formula  symmetry  system  method  remark  result  experimental value
tetragonal Ba2Sb  I4/mmm, No. 139  -  r2SCAN+rVV10  -  net magnetization 0.0 Bohr magnetons per atom  -
monoclinic EuBa2S6  C2, No. 5  -  r2SCAN  the magnetic order is undecided  maximum local magnetic moment 6.84 Bohr magnetons; magnetic polarization J 0.35 T; min(E_non-FM) − EFM 0.0 meV per magnetic atom  -
rhombohedral InCdSbTe  R3m, No. 160  -  r2SCAN+rVV10  -  mass density 5.70 g/cm³; energy relative to competing phases 18 meV/atom; crystal binding energy relative to isolated atoms 2.64 eV per atom  -
K2Si4O9  C2  -  r2SCAN  -  mean atomic volume 16 A^3/atom  K2Si4O9 (P63/m): volume = 12.00 Å³/atom (diffraction)
monoclinic CuNaO2  C2/m, No. 12  -  phonons at Γ and the response to a field (r2SCAN)  -  static relative permittivity supplied to AMSET 8.0; effective polar optical phonon energy 48 meV  -
rhombohedral Sn2SeI2  R-3m, No. 166  -  r2SCAN  -  electronic dielectric permittivity εel (r2SCAN meta-GGA) 10.38  -
hexagonal LaLiI2  P-6m2, No. 187  -  r2SCAN  -  mass density 5.51 g/cm³; energy relative to competing phases 43 meV/atom; crystal binding energy relative to isolated atoms 3.29 eV per atom; density of states at the Fermi level 0.23 per eV per atom  -
monoclinic NaH3SSe  Cc, No. 9  -  rev-vdW-DF2  -  mass density 2.06 g/cm³; energy relative to competing phases 26 meV/atom  -
cubic PdRhMg2  Fm-3m, No. 225  -  r2SCAN  -  intrinsic resistivity at 300 K 4 uOhm cm  -
rhombohedral CsGe3NbO9  R32, No. 155  -  r2SCAN  -  high-frequency dielectric constant ε∞ 2.82; lowest optical phonon frequency at Γ -55 1/cm; highest optical phonon frequency for q → 0 including the nonanalytic term 958 1/cm  -
rock-salt ScP  Fm-3m  -  phonons alone in r2SCAN, at 300 K  -  electron mean free path λ at room temperature (r2SCAN) 32.7 nm  -
PbTe  P63/mmc  -  r2SCAN+rVV10  -  mass density 8.07 g/cm³; energy relative to competing phases 21 meV/atom; crystal binding energy relative to isolated atoms 3.27 eV per atom  PbTe (Fm-3m): density = 8.2379 g/cm³ (single crystal, 303.2 K), cohesive energy = 465 kJ/mol (heats of formation)
rhombohedral NiZnF6  R-3, No. 148  -  r2SCAN+U  -  mean atomic volume 11 A^3/atom  -
orthorhombic InSeBr  Pmmn, No. 59  -  HSE06+D3  -  net magnetization 0.0 Bohr magnetons per atom  -
trigonal Al4Ga2O9  P-3c1, No. 165  temperature: 300, bands: hse06, carriers: holes, doping: 19  r2SCAN's bands fitted to HSE06's (with spin-orbit coupling)  -  HSE06+SOC band gap of the bands used 6.59 eV  -
monoclinic SbOBr  C2/m, No. 12  -  r2SCAN+D4  -  mass density 5.00 g/cm³  -
elpasolite GaNaRb2F6  -  -  r2SCAN  -  high-frequency dielectric constant ε∞ 2.10; lowest optical phonon frequency at Γ 96 1/cm; highest optical phonon frequency for q → 0 including the nonanalytic term 531 1/cm  -
hexagonal WLiKO4  P6_3, No. 173  -  HSE06  -  theoretical band gap 6.2 eV  -
tetragonal AlRh4Tm  I4/mmm, No. 139  element: Al  r2SCAN, with a core hole  -  average Al 2p3/2 core-electron binding energy (CEBE) in the core-hole approach 71.90 eV; maximum Al 2p3/2 BE difference between sites 0.00 eV  -
rhombohedral LiHF2  R-3m, No. 166  -  r2SCAN  -  net magnetization 0.0 Bohr magnetons per atom  -
tetragonal Sn2Ir  I4/mmm, No. 139  -  r2SCAN  -  net magnetization 0.0 Bohr magnetons per atom  -
RaGe2Br6  Cmmm  -  r2SCAN+rVV10  -  enthalpy of formation -1.1 eV per atom  -
tetragonal GaCrMoSc  P4_2/mmc, No. 131  -  r2SCAN+rVV10, averaged at 300 K  -  average hole effective mass 1.16 mₑ  -
cubic Sn3Ca  Pm-3m, No. 221  -  PBEsol  -  ωln 9.7 meV; London penetration depth λL in the clean limit 46 nm; coherence length ξ of the defect-free superconductor 8154 nm; λ × mean-squared phonon energy 51 meV²  -